rev-vdW-DF2 run on Ga₂AlN₂Sb [P3m1] finished: atomic volume = 16 Å^3/atom
DFT-PBEsol run on YScO3 [Imma] finished: ΔE (vs. R3̄c phase) = -30.77 meV per atom
DFT-PBE run on Hf₅C₂N₃ [R3̄m] finished: D_calc = 13.17 g cm⁻³, mean nearest-neighbour distance = 2.280 angstrom, lattice parameter a = 3.248 angstrom, mean distance between the hafnium site and the 6 closest atoms = 2.295 angstrom
r2SCAN+D3(BJ) run on CuSnO₂ [P4mm] finished: average DOS within approximately ±0.2 eV of the Fermi level = 0.371 states/eV per atom, average Fermi velocity = 3.841 10⁵ m/s
SCAN run on Sn₂Mo₃Ge₅ [I4̄m2] finished: enthalpy of formation = 0.6 eV per atom
DFT-PBE run on PdCoSi [Amm2] finished: average DOS within approximately ±0.2 eV of the Fermi level = 0.732 states/eV per atom, spin polarization P close to the Fermi level = -33.51 %, maximum atom-resolved spin moment = 0.737 μB
RPBE run on InAu₂N [P4/mmm] (remark: without LO-TO splitting) finished: highest-frequency Γ mode without LO–TO splitting = 392 cm^-1
DFT-PBEsol run on Sc2InGaO6 [P-3m1], -1% biaxial strain in the (0001) plane finished: atomic volume = 12 Å^3/atom
PBE+D3(BJ) run on BiNbC₂ [P6₃mc] finished: atomic volume = 18 Å^3/atom
DFT-PBE run on TiZrGe₂ [Cmmm], at 5 GPa finished: atomic volume = 17 Å^3/atom
HSE06@PBE run on Bi2Te3, sheet finished: calculated smallest valence-to-conduction band gap at the same k-point = 1.592 eV
DFT-PBE run on Na₂CaOF₂ [P4/mmm], +0.5% strain applied along the [001] axis finished: strain energy = 0.170 meV per atom, axial stress under uniaxial loading (tensile positive) = 0.636 GPa
DFT-PBEsol run on SiO₂ [P6₂22] (remark: doubtful) finished: m_h* (harmonic average over directions) = 2.946 m0
DFT-HSE06 run on grattarolaite (Fe₃PO₇) (remark: not the ground state) finished: maximum atom-resolved spin moment = 3.957 μB; vs experiment: ordered moment 4.3 μB (rhombohedral, non-centrosymmetric, powder, for Fe)
DFT-PBE run on NiAs-type SnCu, uniaxial ε_[0001] = +2.25%, ε_⊥ = 0 (remark: doubtful) finished: strain energy = 4.135 meV per atom
DFT-PBE run on alpha-Si₃N₄ [P31c], +2.4% strain applied along the [112̄0] axis (remark: doubtful) finished: m_h* (harmonic average over directions) = 1.382 m0